{"compound": "MoSi", "space_group": "Cmcm", "method": "PBEsol+DMFT", "calculated energy gap [eV]": 0.0}
{"compound": "WSSe", "space_group": "P-3m1", "system": "-2.4% biaxial strain in the (0001) plane", "method": "evGW0@r²SCAN", "calculated energy gap [eV]": 1.4, "measured": "WSSe (P3m1): optical gap 1.9 eV (film, 1 layer, 0 K, photoluminescence)"}
{"compound": "InWO4", "space_group": "Cmmm, no. 65", "system": "(001) plane strained biaxially by +2%", "method": "vdW-DF-cx", "calculated energy gap [eV]": 0.0}
{"compound": "ordered SiS0.5Te1.5", "space_group": "Cm, no. 8", "method": "rVV10", "calculated energy gap [eV]": 0.3}
{"compound": "Ge3TiO8", "space_group": "Pmmm, no. 47", "system": "in the Ge3SiO8 lattice", "method": "DFT (r2SCAN)", "calculated energy gap [eV]": 2.1}
{"compound": "CuPt-ordered InAlP2", "space_group": "R3m", "system": "-1% biaxial strain in the (0001) plane", "method": "DSH", "calculated energy gap [eV]": 2.0, "measured": "In0.5Al0.5P (zincblende random alloy, F-43m): smallest direct gap 2.6 eV (film, low-temperature optical absorption)"}
{"compound": "Sn2GeS5Se", "space_group": "P3m1, no. 156", "system": "in the Sn2PtS5Se lattice", "method": "TASK", "calculated energy gap [eV]": 0.9}
{"compound": "3R-TaS2", "system": "(0001) plane strained biaxially by -1%", "method": "optB88-vdW", "calculated energy gap [eV]": 0.0}
{"compound": "BaSiF6", "space_group": "Fm-3m, no. 225", "system": "(001) plane strained biaxially by +4.5%", "method": "vdW-DF-cx", "calculated energy gap [eV]": 6.5}
{"compound": "SnGeBi2Te5", "space_group": "R3m, no. 160", "system": "uniaxial [1-100] strain of +0.8%", "method": "r²SCAN0", "calculated energy gap [eV]": 0.9}
{"compound": "NaPS2", "space_group": "C2/c", "system": "on the lattice of NaAsS2", "method": "hybrid DFT (HSE06)", "calculated energy gap [eV]": 1.7}
{"compound": "In2CdSiO6", "space_group": "R3, no. 146", "system": "in the ZnIn2SiO6 lattice", "method": "hybrid DFT (HSE06)", "calculated energy gap [eV]": 3.5}
{"compound": "PdKCsCl4", "space_group": "Pmmm, no. 47", "system": "biaxially strained by +3% in the (001) plane, cell otherwise fixed", "method": "LAK", "calculated energy gap [eV]": 2.0}
{"compound": "ordered RuOI0.5Br1.5", "space_group": "P1, no. 1", "system": "in the Nb2O2IBr3 lattice", "method": "HISS", "calculated energy gap [eV]": 0.0}
{"compound": "ordered Hf0.5Zr0.5S1.5Te0.5", "space_group": "P3m1, no. 156", "system": "(0001) plane strained biaxially by -0.75%", "method": "r²SCAN+D3(BJ)", "calculated energy gap [eV]": 0.0}
{"compound": "CdBa2Te2F2", "space_group": "P-4m2, no. 115", "system": "in the Ba2ZnTe2F2 lattice", "method": "hybrid DFT (HSE06)", "calculated energy gap [eV]": 2.7}